| crystal | symmetry | functional | ΔHf [eV per atom] | experiment |
|---|---|---|---|---|
| MnB2S4 | I-4 | DFT (r2SCAN) | -0.63 | - |
| Mg2ZrBr6 | P3m1 | DFT (r2SCAN) | -1.62 | - |
| Rb7Fe2F11 | I4/mmm | r2SCAN+U | -2.83 | - |
| ThMgGa | I4/mmm | DFT (r2SCAN) | -0.41 | - |
| Na2Fe(CO3)2 | R-3 | DFT (r2SCAN) | -1.68 | - |
| Dy3Au4Si4 | Immm | DFT (r2SCAN) | -0.75 | - |
| K4TiSiP4 | I222 | DFT (r2SCAN) | -0.73 | - |
| Ca3Cr2O6 | C2/m | r2SCAN+U | -2.81 | - |
| TlCo2Te2 | I4/mmm | DFT (PBEsol) | -0.05 | - |
| Ba2PbTiO6 | P4/mmm | hybrid DFT (HSE06) | -2.42 | - |
| Mg2FeH4 | Cmcm | r2SCAN+rVV10 | -0.22 | - |
| Y3CoIr2Sn3 | P-62m | DFT (r2SCAN) | -0.76 | - |
| Ca4FeO5 | C2 | r2SCAN+U | -2.90 | - |
| Cs2ZrSe3 | Cmcm | HSEsol | -1.57 | - |
| FeO | Pnma | r2SCAN+rVV10 | -1.29 | FeO (Fm-3m): formation enthalpy = -272 kJ/mol (powder, tabulated thermochemical value) |
| La2CoIrO6 | P21/c | PBE+U | -2.45 | - |
| AgScTe2 | P3m1 | hybrid DFT (HSE06) | -0.95 | - |
| SrZn2N2 | I41/amd | r2SCANh | -0.40 | - |
| RbFe2F6 | I41 | DFT (r2SCAN) | -2.70 | - |
| VCr2H5 | P63/mmc | DFT (r2SCAN) | 0.01 | - |
| Cs2AgBiCl6 double perovskite | - | HSEsol | -1.46 | - |
| LuW5B4 | Pmmm | DFT (r2SCAN) | -0.39 | - |
| BaCaB4O8 | C2 | DFT (r2SCAN) | -2.88 | - |
| RbRa2SbBr2 | P-3m1 | r2SCAN+rVV10 | -1.77 | - |
| CsAcMgTe3 | Cmcm | DFT (PBEsol) | -1.25 | - |
| Mg2Cu | Fddd | DFT (PBE) | -0.12 | formation enthalpy = -28.8 kJ/mol, or -0.0995 eV/atom (298 K) |
| W2HI5 | Amm2 | r2SCAN+U+rVV10 | -0.08 | - |
| perovskite CaTcO3 | - | r2SCAN+rVV10 | -2.48 | - |
| Ca3PtTl | Pmc21 | DFT (r2SCAN) | -0.62 | - |
| Cs2PdBr4 | Cmce | r2SCAN+rVV10 | -1.39 | - |
| Cr2O3 | Pccn | r2SCAN+U | -2.21 | Cr2O3 (trigonal, R-3c): formation enthalpy = -1141 kJ/mol |
| Mn3InC | Pm-3m | DFT (r2SCAN) | -0.11 | - |